SOGGA predicts that C8 Mo1 Nb4 Si3 [P3m1, trigonal] has a computed band gap of 0.00 eV.
PBEsol gives Ag1 Pd2 Sr2 [Immm, orthorhombic] a computed band gap of 0.00 eV.
MGGAC gives Br4 Na2 Zn1 [Cmmm, orthorhombic] ((001)-plane biaxial strain: +2%, cell clamped out of plane) a CBM effective mass of 0.50 m_0.
PBEsol gives Mn4FeIr3 [I4/mmm] a net magnetization of 1.84 μB/atom.
HSE06@PBE gives Ge1 O6 Si2 [C222, orthorhombic] (ε_biax = +0.8% in the (001) plane) a computed band gap of 6.63 eV.
r2SCAN gives Ba1 Hf1 P2 [P4/nmm, tetragonal] a heat of formation of -1.32 eV/atom.
In the lab, unstrained YCuO2 (phase not stated) shows an optical gap of 3.5 eV. GW (G0W0@HSE06) predicts that 2H-YCuO2 [P63/mmc, hexagonal] (ε_biax = +2.4% in the (10-10) plane) has a computed band gap of 4.20 eV.
r2SCAN gives Ge2 Mo5 Ti1 [P-4m2, tetragonal] (under 12 GPa pressure) a cell length a of 4.888 angstrom, a lattice constant c of 4.818 angstrom, a density of 9.708 g/cm³, a ⟨dNN⟩ of 2.492 angstrom, a minimum first-shell distance around Mo of 2.409 angstrom and a longest Mo bond length in the first coordination shell of 2.993 angstrom.
rMS-RPBEl gives Li2 O3 U1 [C2/m, monoclinic] (remark: doubtful) a computed band gap of 0.00 eV.
PBEsol predicts that As1 Bi2 In8 P3 [Pm, monoclinic] has a density of electronic states g(E) within roughly 0.4 eV on either side of the Fermi level of 0.372 states/eV per atom, a polycrystalline shear modulus in the Voigt-Reuss-Hill approximation of 19.82 GPa, an E_Hill of 53.19 GPa, a Poisson's ratio (Voigt–Reuss–Hill average) of 0.342, a longitudinal acoustic velocity (polycrystalline average) of 3.368 km/s and a polycrystalline shear wave velocity of 1.650 km/s.
PBEsol gives Ag4 Ca1 P2 [Cmmm, orthorhombic] a density of electronic states g(E) within roughly 0.2 eV on either side of the Fermi level of 0.247 states/eV per atom.
PBEsol predicts that La8 N1 P3 S3 [R-3m, rhombohedral] (ε_biax = +1% in the (10-10) plane) has a lattice constant c of 20.26 angstrom, a density of 5.456 g/cm³, a ⟨dNN⟩ of 2.796 angstrom, a minimum first-shell distance around S of 2.925 angstrom, a longest S bond length in the first coordination shell of 2.959 angstrom and an out-of-plane strain ε⊥ for the (10-10) orientation of -0.961 %.
When Cr3Os (Pm-3n) is measured, the volume is 12.85 Å³/atom (diffraction). MACE-MPA-0 (machine-learned potential) gives A15 Cr3Os a V/N of 12.3 Å³ per atom.
PBEsol gives Ba2BiTaO6 [R-3] (at 6 GPa) (remark: doubtful) a harmonic mean of the directional hole effective masses of 0.395 m_0.
LDA gives simple cubic silicon ((001)-plane biaxial strain: +2.25%, cell clamped out of plane) a density of electronic states g(E) within roughly 0.2 eV on either side of the Fermi level of 0.444 states/eV per atom and a ⟨vF⟩ of 12.95 10⁵ m/s.
CHGNet 0.3.0 (machine-learned potential) gives cubic Laves phase uranium dialuminide (ε_[001] = +3%, uniaxial) a V/N of 19.3 Å³ per atom.
r2SCAN+rVV10 predicts that Y3Co7Cu2 [R-3m] has a density of electronic states g(E) within roughly 0.4 eV on either side of the Fermi level of 0.625 states/eV per atom, a spin polarization near the Fermi level of -38.21 % and a maximum local spin moment of 1.639 Bohr magnetons.
r2SCAN predicts that Ag2AuSn4 [C2/m] has a compression modulus of 65 GPa.
r2SCAN predicts that Ge4 Pt1 V2 [R-3m, rhombohedral] has a net magnetization of 0.50 μB/atom.
HSE12 gives Ge1 Hg4 S1 Te4 [I4mm, tetragonal] (in the Pb4GeSTe4 lattice) a computed band gap of 0.00 eV.
PET-OMAD-S (machine-learned potential) predicts that NaInAs [P-1] has a polycrystalline shear modulus in the Voigt-Reuss-Hill approximation of 13.78 GPa, an E_Hill of 35.94 GPa, a Poisson's ratio (Voigt–Reuss–Hill average) of 0.303, a longitudinal acoustic velocity (polycrystalline average) of 3.199 km/s, a polycrystalline shear wave velocity of 1.699 km/s and a θD from elastic constants of 194.2 K.
HSE06 predicts that NbBAsO [P4/nmm] has a density of electronic states g(E) within roughly 0.2 eV on either side of the Fermi level of 0.300 states/eV per atom.
Experiment gives TaS3 (phase not stated) a density of 5.959 g/cm³ (x-ray). r2SCAN+D3(BJ) predicts that TaS3 [Cmcm] has a density of 6.326 g/cm³, a ⟨dNN⟩ of 2.436 angstrom, a cell length a of 4.877 angstrom, a lattice constant b of 17.87 angstrom, a lattice constant c of 3.339 angstrom and an average distance from the Ta site to its 8 nearest neighbors of 2.540 angstrom.
evGW0@r2SCAN gives Ag7 F31 Zr6 [R-3, rhombohedral] (ε_[11-20] = +1%, uniaxial) a computed direct band gap of 6.333 eV.